First-principles data

crystal	space group	functional	result	experiment
ZnS	P3m1	DFT (r2SCAN)	rate of change of the band gap with pressure 58.6 meV/GPa; calculated slope of E_g versus the natural logarithm of volume -4.61 eV; calculated rate of change of the minimum vertical gap with the natural logarithm of volume -4.61 eV; B 78.6 GPa	ZnS (F-43m): bulk modulus = 77.1 GPa; ZnS (phase not stated): pressure slope of the gap = 63.5 meV/GPa (linear coefficient)
CrMnLiO4	Imma	r²SCAN+U	rate of change of the band gap with pressure 2.7 meV/GPa; calculated slope of E_g versus the natural logarithm of volume -0.39 eV; calculated rate of change of the minimum vertical gap with the natural logarithm of volume -0.46 eV; logarithmic volume derivative of the magnetic moment 0.34; B 141 GPa	-